DFT results

In experiments on unstrained ZnAl2O4 (gahnite, Fd-3m), the refractive index is 1.8 (at 589 nm). At the r2SCAN+D3(BJ)-ATM level, zinc aluminate spinel (-3% (110) biaxial strain) shows a lowest zone-center optical phonon frequency (negative if imaginary) of 196.4 cm⁻¹, a mean electronic dielectric constant ε$_∞$ of 3.195 and a static refractive index n(0) averaged over directions of 1.787. In the lab, unstrained Zn2V2O7 (C2/c) shows a static permittivity of 9.67 (polycrystal, microwave dielectric measurement). According to DFT (PBEsol), alpha-zinc pyrovanadate (+3% (001) biaxial strain, out-of-plane dimension fixed) has an ε$_s$ of 11.1. At the HISS level, As1 Ni6 Si1 (P4/mmm, no. 123) shows a compression modulus of 235 GPa. According to DFT-LDA, CdAs$_2$ (cadmium diarsenide) (I4$_1$22, no. 98) has a lowest zone-center optical phonon frequency (negative if imaginary) of 51.65 cm⁻¹. According to r2SCAN meta-GGA, ordered Zr$_{0.5}$Hf$_{0.5}$Ru (P4/mmm, no. 123) (constrained to the ZrTaRu$_2$ lattice) has a phonon-limited basal-plane resistivity at 300 K of 5.851 μΩ·cm, a phonon-limited resistivity along the c axis at 300 K of 7.683 μΩ·cm, a dimensionless electron–phonon coupling λ$_{el}$-ph of 0.146 and an electron mean free path λ (300 K) of 36.81 nm. At the DFT (PBEsol) level, L21 HfCo$_2$Ga (under uniaxial strain of -3% in the [111] direction) (remark: without LO-TO splitting) shows a highest-frequency Γ mode without LO–TO splitting of 248 cm⁻¹. At the HSE06+D3(BJ) level, InSnO3 (P-31m) shows a lowest zone-center optical phonon frequency (negative if imaginary) of 101.3 cm⁻¹. As measured, unstrained Mg3BN3 (P63/mmc) has a volume of 12.46 Å³/atom (diffraction). According to DFT (PBEsol), Mg$_3$BN$_3$ (magnesium boron nitride) (P4/mmm, no. 123) (under uniaxial strain of +2.4% in the [110] direction) has a V/N of 10.8 Å^3/atom. According to DFT (PBEsol), Sc2HfPd (P4/mmm) has a V/N of 19.7 Å^3/atom. According to DFT (PBEsol), Ca1 Cs1 F6 Sc1 (P$\bar{6}$, no. 174) has a Hill-averaged shear modulus G$_H$ of 27.48 GPa, an isotropic Young's modulus in the Voigt–Reuss–Hill (VRH) scheme of 73.60 GPa, a C$_{11}$ of 89.06 GPa, a C$_{12}$ of 56.02 GPa and a C$_{13}$ of 65.57 GPa. At the HSE06 hybrid DFT level, Cu1 Mg3 Zn2 (P4/mmm, no. 123) shows a density of states within about 0.2 eV of the Fermi energy of 0.273 states/eV per atom. At the HISS level, Fe2 Li1 Si1 (Fm$\bar{3}$m, no. 225) (remark: doubtful) shows a C$_{11}$ of 80.81 GPa, a C$_{12}$ of 119.2 GPa and a C$_{44}$ of 104.7 GPa. According to r2SCAN+SOC, Ti$_2$AlC MAX phase (P6$_3$/mmc, no. 194) has a V/N of 13.9 Å^3/atom. At the r2SCAN meta-GGA level, Al4BP5 (R3m) shows a ρ$_{calc}$ of 2.409 g/cm3, an average distance from each atom to its closest neighbor of 2.250 Å, an a of 3.752 Å, a lattice constant c of 46.41 Å and a mean bond length between the Al site and its 4 nearest neighbours of 2.338 Å. At the GW (G0W0@HSE06) level, MgBi4O8 (P-1) shows a calculated direct band gap of 2.593 eV. According to HSEsol, ordered Ba$_{0.5}$Ca$_{0.5}$ZnPb (P$\bar{3}$m1, no. 164) (remark: without LO-TO splitting) has a highest-frequency Γ mode without LO–TO splitting of 188 cm⁻¹.